Calculated properties

crystal  symmetry  theory  cell volume per atom [A^3/atom]  experiment
Ba2SmInSe5  Cmc21  rev-vdW-DF2  30.0  volume 29.67 Å³/atom (153 K, diffraction)
TlBiS2  R-3m  HSE06  27.3  volume 26.59 Å³/atom (295 K, diffraction)
tetragonal AgGaS2  -  optB86b-vdW  21.6  volume 21.30 Å³/atom (diffraction)
orthorhombic Ag2CrO4  -  HSE06  14.5  volume 13.99 Å³/atom (diffraction)
NaSb  #14  SCAN  29.3  volume 29.80 Å³/atom (diffraction)
Zr5Ge3  #193  RPBE  20.4  -
Ta  #229  r2SCAN  18.1  volume 18.06 Å³/atom (diffraction)
HoNiSb  F-43m  LAK  21.6  volume 20.74 Å³/atom (diffraction)